Computed values

| compound | space group | expt. | method | remark | result |
|---|---|---|---|---|---|
| BaFe2P4O14 | C2/c, no. 15 | volume 12.44 Å³/atom (298 K, diffraction) | GGA-PBEsol | not the ground state | cell volume per atom 13 Å³ per atom |
| ordered PbGe0.25Si1.75 | P3m1, no. 156 | - | LAK | - | mean density of states in a window of roughly ±0.4 eV centred on E_F 0.313 states/eV per atom |